Computed values

compound, space group, method, K_0 [GPa], experiment
Sb₂Te₃, Fdd2, SevenNet-0 (machine-learned potential), 16, Sb2Te3 (R-3m): bulk modulus = 40 GPa (equation of state with B' = 4.0)
ordered Mg₀.₇₅Cd₀.₂₅O, Cmmm, SevenNet-0 (machine-learned potential), 148, -
CoNi7, Fm-3m, HISS, 7, -
MgAs₄, P2₁/c, PET-MAD-S 1.6+D3(BJ) (machine-learned potential), 44, -
ScPd₅Sb, P4/mmm, SevenNet-l3i5 (machine-learned potential), 130, -
Ca₄AsSe₂Cl, I4/mmm, PBEsol, 46, -
TiPd₅, Cmmm, PBEsol, 203, -
In₂S₂Se, R3̄m, LDA, 46, -
MgCd₃Se₂S₂, Cmm2, MACE-MPA-0 (machine-learned potential), 46, -
CoWF₆, R3̄, PET-OMat-S (machine-learned potential), 27, -
InGa₂SbAs₂, Cm, PET-OMat-S (machine-learned potential), 50, -
NaGaIn₂I₆, R3̄, PBEsol, 13, -